Calculations on Te (Pm-3m, #221) (at 3 GPa) with PBEsol yield a mean atomic volume of 29.9 Å³/atom. As measured, Te (P3221) at ambient pressure has a volume of 33.77 Å³/atom (diffraction). Calculations on AlGa₃P₂Sb₂ (C2, #5) with r2SCAN yield a hole effective mass mh* harmonically averaged over directions of 0.204 m₀, a max. Γ phonon freq. (computed cell) of 421.5 1/cm and an energy relative to the composition-weighted average of Al₂PSb and Ga₂PSb in their I-42d forms of 2.652 meV atom⁻¹. Calculations on Sr₂Sc₃InO₈ (Cm, #8) with r2SCAN yield an average distance d_avg from Sc to the 6 nearest atoms of 2.154 angstrom and an average distance d_avg from In to the 6 nearest atoms of 2.210 angstrom. With PBEsol, we obtain for Sr₂Ni₂Ru₂Si₃Ge (C2, #5) a mean atomic volume of 17.1 Å³/atom. With HSE06, we obtain for ZrNbSb (I4/mmm, #139) a bulk modulus B of 142 GPa. With PET-OMat-S (machine-learned potential), we obtain for HfTiSi (P-62m, #189) (remark: without LO-TO splitting) a highest Γ-point phonon frequency of 433 1/cm. With PET-OMAD-S (machine-learned potential), we obtain for CdZn2Se3 (P3m1) (at 1.5 GPa) a mean atomic volume of 23.6 Å³/atom. Calculations on SrMg₄ (I4/m, #87) with HSE06 (remark: without LO-TO splitting) yield a highest Γ-point phonon frequency of 288 1/cm. With AM05, we obtain for TaWNb4 (Cmmm) a calculated band gap of 0.00 eV. Calculations on Lu₂RuNi₃ (R-3m, #166) (-2.4% biaxial strain in the (10-10) plane) with HSE06 yield a mean atomic volume of 14.8 Å³/atom. Calculations on TaNbMo (Imma, #74) with HSE06 yield a calculated band gap of 0.00 eV. Calculations on Cd₃HgSTe₃ (P3m1, #156) with Stillinger-Weber (force field) yield a mean atomic volume of 31.4 Å³/atom. With PBEsol, we obtain for BaSrIn (F-43m, #216) a ΔEf of -0.23 eV atom⁻¹. Calculations on InGaSSe (R3m, #160) with rev-vdW-DF2 yield an elastic constant C13 of 11.56 GPa, an elastic constant C33 of 34.28 GPa, an elastic constant C44 of 10.57 GPa and a polycrystalline Poisson's ratio ν (Hill average) of 0.247. With HSE06, we obtain for CaMgCu (I4mm) a bulk modulus B of 37 GPa. With vdW-DF-C09, we obtain for Ti₃S₃Se₂Te (R3, #146) (at 1.5 GPa) a density of states within about 0.2 eV of the Fermi energy of 0.343 states/eV per atom.